K2ScH5 in P4/mmm by LDA → atomic volume 18 Å3/atom
AlScZnSe$_{3}$Te in P1, no. 1, same cell size and shape as ZnGaAlSe$_{3}$Te by GW (G₀W₀@r2SCAN) → computed direct gap E$_{g}$,dir 3.069 eV
InAuLaSr in F$\bar{4}$3m, no. 216 by vdW-DF → near-Fermi-level density of states (DOS, window half-width ≈ 0.2 eV) 0.804 states/eV per atom, mean carrier speed at the Fermi energy 3.975 10⁵ m/s
ZrCuY$_{3}$S$_{7}$ in P6$_{3}$mc, no. 186 by PBEsol → atomic volume 21 Å3/atom
1T-HfS$_{2}$ in P$\bar{3}$m1, no. 164, +1.5% biaxial strain parallel to (0001) by rev-vdW-DF2 (remark: without LO-TO splitting) → highest Γ-point phonon frequency 320 cm⁻¹ [observed: unstrained HfS2 (1T, P-3m1): highest zone-centre phonon 340.2 cm⁻¹ (300 K, Raman scattering)]
TaNb3Mo4 in Pmmm by PET-OMat-S (machine-learned potential) → bulk modulus 214 GPa
ordered Sn$_{0.75}$Ge$_{0.25}$S$_{2}$ in C2, no. 5 by PBEsol → formation energy per atom -0.3 eV atom⁻¹
GeSbS$_{3}$ in R$\bar{3}$, no. 148 by optPBE-vdW → atomic volume 25 Å3/atom
ordered Mg$_{0.4}$Zn$_{0.6}$Se in R3m, no. 160 by PET-MAD-S 1.6 (machine-learned potential) → Voigt–Reuss–Hill shear modulus 23.47 GPa, Young's modulus (Voigt–Reuss–Hill average) 61.51 GPa, stiffness matrix element C11 91.81 GPa, stiffness matrix element C12 37.02 GPa, stiffness matrix element C13 31.67 GPa, stiffness matrix element C33 102.7 GPa
TaLiF$_{6}$ in C2/m, no. 12 by PBEsol → lowest optical-branch frequency at the BZ center (negative for an imaginary mode) 16.01 cm⁻¹, mean clamped-ion dielectric constant 2.065, directionally averaged long-wavelength refractive index 1.437
TaNbSi in Fmmm by PBEsol (remark: without LO-TO splitting) → highest Γ-point phonon frequency 428 cm⁻¹
La2Bi in I4/mmm by PET-MAD-S 1.6 (machine-learned potential) → formation energy per atom -0.9 eV atom⁻¹
Li$_{6}$NCl$_{3}$ in P$\bar{3}$m1, no. 164 by MACE-MPA-0 (machine-learned potential) (remark: without LO-TO splitting) → highest Γ-point phonon frequency 656 cm⁻¹
Ba4AuGa in P4/mmm by MACE-MPA-0 (machine-learned potential) (remark: without LO-TO splitting) → highest Γ-point phonon frequency 107 cm⁻¹
MgZn8 in I4/mmm by PBEsol → bulk modulus 78 GPa
RuTa$_{3}$ in Pm$\bar{3}$n, no. 223 by OFR2 (remark: doubtful: it includes the strain energy of another functional's geometry) → formation energy per atom -0.3 eV atom⁻¹
InNaTe$_{2}$ in R$\bar{3}$m, no. 166 by PET-OMat-S (machine-learned potential) → formation energy per atom -0.5 eV atom⁻¹
MoSi2-type Au2Al in I4/mmm by PET-OMat-S (machine-learned potential) → lowest optical-branch frequency at the BZ center (negative for an imaginary mode) 76.13 cm⁻¹
SnAgSeF in P4/nmm, no. 129 by N12 (remark: without LO-TO splitting) → highest Γ-point phonon frequency 233 cm⁻¹
AlGaTeSSe in P1, no. 1 by r2SCAN → orientationally averaged effective hole mass (harmonic average) 0.831 m_0, frequency of the highest optical mode at Γ in the computed cell 476.2 cm⁻¹, ΔH$_{mix}$ relative to GaAlS$_{2}$Se (Cm) and GaAlTe$_{2}$Se (Cm) 12.70 meV per atom
HfGeO$_{4}$ in I$\bar{4}$m2, no. 119 by PBEsol (remark: doubtful: two programs disagree under PBEsol) → c-axis lattice thermal conductivity at 300 K 9.884 W m-1 K-1
cubic double perovskite TaScBa$_{2}$O$_{6}$ by HSE06+BSE → exciton binding energy (lowest direct state) 0.479 eV, BSE refractive index at 589 nm 2.265
AlGa$_{2}$IrSc$_{3}$Ge$_{2}$ in Amm2, no. 38 by PBEsol → θ$_{D}$ from elastic constants 424.2 K
PbHgCu$_{2}$S$_{4}$ in I$\bar{4}$2m, no. 121 by rVV10 → near-Fermi-level density of states (DOS, window half-width ≈ 0.2 eV) 0.384 states/eV per atom
rhombohedral AlBiO$_{3}$ by WC → formation energy per atom -2.2 eV atom⁻¹
TiSi2-type TiGe$_{2}$ by LDA → near-Fermi-level density of states (DOS, window half-width ≈ 0.2 eV) 0.345 states/eV per atom
WNb$_{4}$ in I4/m, no. 87 by vdW-DF3-opt2 → atomic volume 17 Å3/atom
InCoMn$_{2}$ in F$\bar{4}$3m, no. 216 by r2SCAN (remark: not the ground state; without LO-TO splitting) → highest Γ-point phonon frequency 248 cm⁻¹
In$_{2}$Zn$_{2}$CdO$_{6}$ in R3m, no. 160, +3% biaxial strain parallel to (11$\bar{2}$0) by r2SCAN (remark: doubtful: two programs disagree under PBEsol) → strain-induced change in total energy 13.55 meV per atom
In$_{2}$Ga$_{3}$As$_{4}$Sb in R3m, no. 160 by PET-OMat-S+D3(BJ) (machine-learned potential) → formation energy per atom -0.1 eV atom⁻¹
moganite (SiO$_{2}$) in C2/c, no. 15 by r2SCAN → atomic volume 13 Å3/atom [observed: volume 12.67 Å³/atom (298 K, diffraction)]
In$_{6}$PSb$_{5}$ in C222, no. 21, at p = 1.5 GPa by PBEsol → computed band gap 0.0 eV